Relaxed structures from a DFT study of La on In's site in InAs (F-43m)

They can include metastable forms and reference structures, such as a clean host or a free molecule. Learned potentials proposed many of the starting structures, and made any amorphous part.

A periodic cell (As27In26La, charge +2), relaxed in r2SCAN+rVV10:
54
Lattice="9.1235 0 -9.1235 0 9.1235 -9.1235 9.1235 9.1235 0" pbc="T T T"
As 10.417 10.364 -16.962
As 13.56 13.536 -16.706
As 16.203 16.589 -16.208
In 12.106 9.191 -15.273
In 15.184 12.151 -15.175
In 9.021 6.095 -14.944
As 10.672 13.538 -13.815
As 13.688 10.584 -13.685
As 13.693 16.652 -13.692
As 10.636 7.678 -13.643
As 7.627 10.791 -13.554
As 16.708 13.542 -13.555
In 12.199 12.152 -12.189
In 6.142 6.071 -12.11
In 12.137 6.131 -12.136
In 9.121 9.17 -12.106
In 15.271 9.187 -12.101
In 9.126 2.913 -12.027
As 11.169 16.592 -11.165
As 13.819 13.544 -10.667
As 10.645 4.542 -10.642
As 7.633 7.61 -10.619
As 13.643 7.672 -10.632
As 10.63 10.736 -10.621
As 4.702 10.791 -10.621
As 7.709 14.013 -10.542
As 16.953 10.371 -10.42
In 3.312 6.099 -9.224
In 6.227 2.917 -9.126
In 9.131 6.049 -9.121
In 6.153 9.173 -9.126
In 12.119 9.17 -9.111
In 9.135 12.285 -9.117
La 9.122 17.04 -9.129
In 14.951 6.082 -9.026
As 10.546 14.032 -7.706
As 7.612 4.542 -7.604
As 10.629 7.61 -7.625
As 4.619 7.679 -7.61
As 7.636 10.737 -7.616
As 13.555 10.802 -7.623
In 9.132 2.909 -6.221
In 2.969 3.339 -6.157
In 6.122 6.13 -6.107
In 12.119 6.063 -6.137
In 9.145 9.167 -6.13
In 5.905 0.4 -5.905
As 10.636 10.795 -4.692
As 4.567 4.686 -4.561
As 7.625 7.672 -4.601
In 9.233 6.083 -3.297
In 3.233 0.393 -3.22
In 6.162 3.327 -2.966
In 2.907 2.909 -0.001
